Compound	Space group	Case	Functional	Remark	Result	measured
beta-FeP₄	C2/c	-1.5% biaxial strain in the (001) plane	DFT-PBEsol	-	distance from Fe to its farthest first-shell neighbor 2.292 angstrom; strain perpendicular to the (001) plane 0.459 %	-
wurtzite AlN	P6₃mc	-1.6% uniaxial strain along [11-20]	DFT-PBEsol	without LO-TO splitting	top zone-centre optical mode 720 cm-1	AlN (F-43m): highest zone-centre phonon = 646 cm⁻¹ (film, infrared spectroscopic ellipsometry)
anti-Ruddlesden-Popper Ba4Sb2O	I4/mmm	+1.5% uniaxial strain along [110]	DFT-r2SCAN	-	mean atomic volume 37 Å³ per atom	unstrained Ba4Sb2O (I4/mmm): volume = 33.55 Å³/atom (diffraction)
ordered Mg₀.₅Cd₀.₅SnO₃	R3	-	MACE-MPA-0 (machine-learned potential)	-	bulk modulus B 134 GPa	-
HgSiO3	R32	-	PBE+D3	-	formation energy per atom -1.4 eV/atom	-
RuNiCo2	R3m	-	MACE-MPA-0 (machine-learned potential)	without LO-TO splitting	top zone-centre optical mode 231 cm-1	-
Li1 Pd1 Si2	Cmcm	-	DFT-PBE	-	mean atomic volume 16 Å³ per atom	-
tetragonal WSi₂	-	-1.5% biaxial strain in the (001) plane	PET-OMat-S (machine-learned potential)	without LO-TO splitting	top zone-centre optical mode 430 cm-1	WSi2 (I4/mmm): highest zone-centre phonon = 450 cm⁻¹ (film, Raman scattering)